[PBE+D3(BJ)] ordered In0.5Ga0.5S (No. 187) (remark: without LO-TO splitting): highest phonon wavenumber at q = 0 (without LO–TO splitting) = 332 cm^-1
[DFT-LDA] InSc3O6 (indium scandium oxide) (No. 8) (remark: doubtful: it includes the strain energy of another functional's geometry): ΔEf = -3.23 eV per atom
[GGA-PBE] BaZrPb2O7 (barium zirconium lead oxide) (No. 74) (remark: doubtful: it includes the strain energy of another functional's geometry): ΔEf = -1.81 eV per atom
[rev-vdW-DF2] FeSbTe4 (P2/m): calculated density = 7.140 g/cm3, average nearest-neighbor distance = 2.651 Å, unit-cell parameter a = 5.535 Å, lattice constant b = 3.927 Å, c-axis length = 7.382 Å, interaxial angle β in the conventional cell = 94.36 deg
[PET-OMAD-S (machine-learned potential)] Zn3InAlO6 (zinc indium aluminum oxide) (No. 160): atomic volume = 11.5 Å3/atom
[GGA-PBEsol] Heusler MnCo2Ga (Fm-3m): Debye temperature from elastic constants = 486.0 K; vs lab value: Debye temperature 360 K (L21 full Heusler, single crystal, calorimetric, specific heat)
[r²SCAN] In2Ga3AlAs6 (indium gallium aluminum arsenide) (No. 1), -2.4% biaxial strain in the (001) plane: average electron effective mass = 0.06 mₑ
[SevenNet-l3i5 (machine-learned potential)] SrCaFe2O6 (P4/mmm), +3% biaxial strain in the (100) plane: atomic volume = 12.1 Å3/atom